Calculated properties

formula & space group & case & theory & remark & result & expt. \\
\hline
rhombohedral GaAl2BAs4 & R3m, no. 160 & - & DD-RSH-CAM & - & calculated smallest direct gap 1.083 eV & - \\
K2AlH5 & P4/mmm & - & HISS & - & calculated smallest direct gap 4.223 eV & - \\
rhombohedral La2IrTe & R-3m, no. 166 & - & HSE & - & energy of formation -1.29 eV/atom & - \\
BaSr2Pb3Se4S2 & C2 & - & LDA & doubtful: it includes the strain energy of another functional's geometry & energy of mixing from BaSr2Pb3S6 and BaSr2Pb3Se6 in the C2/m structure 7.102 meV/atom & - \\
hexagonal-diamond Ge & P63/mmc & - & r²SCAN & - & volume 22.8 Å³/atom & Ge (Fd-3m): volume 22.63 Å³/atom (diffraction) \\
orthorhombic Be4ZrTi & Immm, no. 71 & - & HISS & - & volume 12.3 Å³/atom & - \\
monoclinic Sn6AsP5 & Cm, no. 8 & - & rVV10 & - & shear modulus (Hill average) 21.10 GPa; Young's modulus (Hill average) 52.50 GPa; highest zone-centre vibration of the computed cell 291.0 cm⁻¹; energy of mixing from SnP and SnAs in the C2/m structure 1.975 meV/atom; Poisson's ratio (Hill average) 0.244 & - \\
hexagonal BaPt2Cu3 & P6/mmm, no. 191 & - & r2SCAN+SOC & - & density of states within about 0.2 eV of the Fermi level 0.320 states/eV per atom & - \\
rhombohedral MgGa & R-3m, no. 166 & - & vdW-DF3-opt2 & - & density of states within about 0.2 eV of the Fermi level 0.373 states/eV per atom; mean Fermi velocity 11.23 10⁵ m/s & - \\
CsZnTlF4 & I4mm & +3% uniaxial strain along [001] & r²SCAN & - & energy relative to the unstrained cell 1.638 meV/atom; uniaxial stress, positive in tension 0.919 GPa & - \\
orthorhombic KRb3Pd2H4 & Amm2, no. 38 & -1.6% uniaxial strain parallel to [010] & DD-RSH-CAM & - & calculated band gap 2.28 eV & - \\
rock-salt InN & Fm-3m & -1% uniaxial strain along [111] & HISS & - & calculated band gap 2.06 eV & unstrained InN (wurtzite, P63mc): band gap 0.69 eV (0 K) \\
hexagonal Fe6BSiGe & P-6, no. 174 & - & r2SCAN+rVV10 & - & energy of formation -0.20 eV/atom & - \\
B2 TiCo & Pm-3m, no. 221 & +3% (110) biaxial strain & r²SCAN & - & density of states within about 0.2 eV of the Fermi level 0.593 states/eV per atom; mean Fermi velocity 4.093 10⁵ m/s; spin polarisation near the Fermi level 65.24 %; largest spin moment on one atom 1.453 μB; energy relative to the unstrained cell 21.36 meV/atom; mean in-plane stress, positive in tension 8.090 GPa & - \\
triclinic Mo3WO12 & P1, no. 1 & - & HISS & - & mean electron mass 0.56 m_e & - \\
orthorhombic Zr3MoRu2Si3 & Amm2, no. 38 & - & optB86b-vdW & - & volume 16.1 Å³/atom & - \\
tetragonal CaZr2Ir2 & I4/mmm, no. 139 & +3% (001) biaxial strain, out-of-plane dimension fixed & GGA-PBEsol & without LO-TO splitting & top optical phonon 220 cm-1 & - \\
trigonal YHf2N3 & P-3m1, no. 164 & - & MACE-MPA-0 (machine-learned potential) & - & energy of formation -1.82 eV/atom & - \\
rhombohedral RbInS2 & R-3m, no. 166 & - & PBEsol on HSE06 bands+SOC & - & electron mobility at 300 K (mean over directions) 166.8 cm²/(V s); electron mobility at 300 K (in the basal plane) 179.5 cm²/(V s); electron mobility at 300 K (along c) 141.4 cm²/(V s) & - \\
Zn3S2Te & I-4m2 & -1% uniaxial strain along [001] & r²SCAN & - & energy relative to the unstrained cell 0.352 meV/atom; uniaxial stress, positive in tension -0.415 GPa & - \\
tetragonal Zr8LiPdAg2 & I4/mmm, no. 139 & - & PET-OMat-S (machine-learned potential) & - & energy of formation -0.16 eV/atom & - \\
orthorhombic silicon disulfide & - & - & HSE06+D3(BJ) & - & calculated band gap 3.87 eV & - \\
trigonal Ca2MgS3 & P-3m1, no. 164 & - & HSE & - & calculated band gap 3.58 eV & - \\
Ti4V2C3 & P31m & - & GGA-PBEsol & doubtful: the cell is unstable against strain in DFT & elastic constant C11 376.9 GPa; elastic constant C12 71.08 GPa; elastic constant C13 65.58 GPa; elastic constant C33 311.7 GPa; elastic constant C44 -41.13 GPa & - \\
monoclinic In3Ga3SSe5 & Cm, no. 8 & +0.5% (001) biaxial strain & LDA & - & calculated smallest direct gap 0.502 eV & - \\
cubic Mg3ZnO4 & Pm-3m, no. 221 & at 20 GPa & LDA & - & volume 8.4 Å³/atom & - \\
cubic CrRu & Pm-3m, no. 221 & - & PET-OMat-S (machine-learned potential) & - & volume 13.4 Å³/atom & - \\
hexagonal TiPdGe & P-62m, no. 189 & -0.5% uniaxial strain parallel to [11-20] & r²SCAN & - & lowest optical phonon at the zone centre (negative if imaginary) 80.71 cm⁻¹ & - \\
monoclinic PoTeSe4 & P2/m, no. 10 & - & LDA & - & shear modulus (Hill average) 18.62 GPa; Young's modulus (Hill average) 48.18 GPa; highest zone-centre vibration of the computed cell 210.0 cm⁻¹; energy of mixing from TeSe2 and PoSe2 in the R-3m structure 1.608 meV/atom; Poisson's ratio (Hill average) 0.294 & - \\
tetragonal Y2CuZnAs2O2 & P-4m2, no. 115 & - & r²SCAN & - & lattice constant a 3.864 Å; lattice constant c 9.002 Å; density 6.038 g/cm³; mean distance to the nearest neighbour 2.364 Å; shortest distance from As to its first shell of neighbours 2.499 Å; longest distance from As to its first shell of neighbours 2.499 Å & - \\
hexagonal LuAuSi & P6_3/mmc, no. 194 & in the LaAuSi lattice & TM & - & density of states within about 0.2 eV of the Fermi level 0.434 states/eV per atom & - \\
LiAgGa2Te4 & I-4 & +1.2% uniaxial strain along [110] & HSE & without LO-TO splitting & top optical phonon 307 cm-1 & - \\